First-principles data

crystal; space group; case; method; remark; result; lab value
SrLaTi2O6; Pmn21, #31; C_{O} center (site 3 of 4), 1 in 24; r2SCAN meta-GGA; -; D(E) averaged from about 0.4 eV below to about 0.4 eV above EF 0.214 states/eV per atom; -
GeO2; Cc, #9; (010) facet, 13.4 Å film; r2SCAN meta-GGA; doubtful: the cells may differ in a second way, such as a distortion that only some of them made, so their differences needn't come from the stated change; computed bandgap energy 2.9 eV; bulk GeO2 (rutile, P42/mnm): band gap = 4.68 eV (10 K, optical absorption)
Ti3Ir; Immm, #71; -; r2SCAN+SOC; -; "D(E) averaged from about 0.2 eV below to about 0.2 eV above EF 0.986 states/eV per atom; Fermi velocity averaged over the Fermi surface 2.810 10⁵ m/s"; -
Pb5CdSe3Te3; P1, #1; V_{Pb}^{×} center (next to 1 Se and 5 Te), 24-atom cell, from the pure elements; PET-OMat-S (machine-learned potential); -; energy of formation 1.7 eV; -
Cs3F2Cl; P-3m1; (10-10) surface, 15.2 Å film; GGA-PBEsol; -; conduction band minimum below the vacuum level 1.2 eV; -
Nb3Ru; Fm-3m, #225; Hf_{Nb} center (next to 8 Nb), 1 in 24; PET-OMat-S (machine-learned potential); -; ΔE_sub 0.5 eV; -
YNi2Zn3; P6/mmm, #191; V_{Y}^{×} center, 36-atom cell; HSE12s; -; D(E) averaged from about 0.4 eV below to about 0.4 eV above EF 0.433 states/eV per atom; -
PtPdSn4; P4/mmm; neutral Sn-on-Pt antisite, 24-atom cell, from the pure elements; rev-vdW-DF2; doubtful: it includes the strain energy of another functional's geometry; energy of formation 2.8 eV; -
In2Ga2Al3P7; P1, #1; P_{In}^{×} center (site 1 of 2), 28-atom cell, from the pure elements; TM; doubtful: it includes the strain energy of another functional's geometry; energy of formation 2.3 eV; -
ordered Hg0.6Zn0.4Te; Imm2, #44; (100) facet, 8.9 Å film; MS-B86bl; -; VBM depth below vacuum 5.0 eV; -
Sc10Sn3Sb3; P-62m, #189; V_{Sb}^{×} center, 32-atom cell; GGA-PBEsol; -; D(E) averaged from about 0.4 eV below to about 0.4 eV above EF 0.946 states/eV per atom; -
La4PtSeS2; P2/m, #10; V_{S}^{×} center (site 1 of 2), 32-atom cell, from the pure elements; MACE-MPA-0 (machine-learned potential); -; energy of formation 4.8 eV; -